Computed values

- GaP: PET-OMat-S (machine-learned potential) volume 20.9 Å³/atom; vs measured: volume = 20.24 Å³/atom (diffraction)